DFT results

VOBr, ultrathin sheet; r²SCAN; ionization energy 5.56 eV
trigonal CaAl2Si2 (P-3m1); SevenNet-l3i5 (machine-learned potential); volume 21.2 Å³/atom; vs observed: volume 21.11 Å³/atom (diffraction)
orthorhombic V3GeN (Cmcm), pressure: 7.5 GPa; r²SCAN; lattice constant a 2.994 Å; lattice constant b 9.854 Å; lattice constant c 7.682 Å; density 7.017 g/cm³; mean distance to the nearest neighbour 2.081 Å; shortest distance from Ge to its first shell of neighbours 2.513 Å
rhombohedral ScBi2SbTe6 (R3m), -1.2% (0001) biaxial strain; PET-MAD-S 1.6+D3(BJ) (machine-learned potential); energy relative to the unstrained cell 2.075 meV/atom; mean in-plane stress, positive in tension -0.849 GPa
gamma-H2CdO2, uniaxially strained by +1% along [100]; GGA-PBEsol; calculated smallest direct gap 1.608 eV
cubic PdAg2Sn (Fm-3m); GGA-PBE; volume 18.4 Å³/atom
MgZn5O6 (R3), +1% biaxial strain in the (0001) plane; MACE-MPA-0 (machine-learned potential); energy relative to the unstrained cell 1.590 meV/atom; mean in-plane stress, positive in tension 2.021 GPa
orthorhombic In2BSb3 (Imm2), uniaxially strained by -1.2% along [001]; r²SCAN+D4; density of states within about 0.2 eV of the Fermi level 0.047 states/eV per atom
Li2RhIn (F-43m); PW91; volume 15.8 Å³/atom
tetragonal KLaSn2O6 (P4/mmm), +3% (001) biaxial strain; r²SCAN; volume 14.0 Å³/atom
hexagonal ZrMn6Al3As3 (P-6m2), (0001) plane strained biaxially by +4.5%, remaining dimensions unchanged; GGA-PBEsol; density of states within about 0.4 eV of the Fermi level 0.583 states/eV per atom; spin polarisation near the Fermi level -6.70 %; largest spin moment on one atom 2.163 μB; energy relative to the unstrained cell 59.01 meV/atom; mean in-plane stress, positive in tension 13.79 GPa
tetragonal BaZn2Sn2 (P4/nmm), (001) plane strained biaxially by +2%, remaining dimensions unchanged; PET-OMat-S (machine-learned potential); energy relative to the unstrained cell 5.712 meV/atom; mean in-plane stress, positive in tension 1.674 GPa
rhombohedral Hf4TiCN4 (R3m); PW91; density of states within about 0.2 eV of the Fermi level 0.300 states/eV per atom
monoclinic Ca3ZnCu2O6 (P2/m), keeping the Ca3CdCu2O6 lattice; PBE+D3(BJ); calculated band gap 0.00 eV
cubic PbZr3O4F6 (Fm-3m); CHGNet 0.3.0 (machine-learned potential); volume 12.2 Å³/atom
tetragonal CdGePb2O4 (I4mm); rVV10 (remark: doubtful); hole mass (harmonic mean over directions) 7.680 m_e
CoCu (P-6m2); LDA; net magnetic moment 0.74 μB/atom
cristobalite-type GeO2 (P41212); PBE+D3(BJ); volume 14.3 Å³/atom; vs observed: GeO2 (P42/mnm): volume 9.22 Å³/atom (diffraction)
Zr5C2N3 (R-3m); LDA; density of states within about 0.2 eV of the Fermi level 0.231 states/eV per atom
BiSbSeTe2, ultrathin sheet, isotropic in-plane strain of +1%; HSEsol (remark: doubtful); electron affinity 4.80 eV
hexagonal Zr2Fe3Ge (P63/mmc), uniaxially strained by +3% along [0001]; WC; net magnetic moment 0.69 μB/atom
monoclinic Sn7Ge3Si6 (Pm), (010) plane strained biaxially by +3%, remaining dimensions unchanged; LDA; density of states within about 0.4 eV of the Fermi level 0.176 states/eV per atom
Li2BaSrCl6 (P4/mmm); PET-MAD-S 1.6 (machine-learned potential); shear modulus (Hill average) 22.35 GPa; Young's modulus (Hill average) 57.32 GPa; elastic constant C11 74.97 GPa; elastic constant C12 29.45 GPa; elastic constant C13 27.58 GPa; elastic constant C33 76.37 GPa
tetragonal MgAuBi (P4/nmm); PET-OMat-S (machine-learned potential) (remark: without LO-TO splitting); highest zone-center phonon frequency 185 cm-1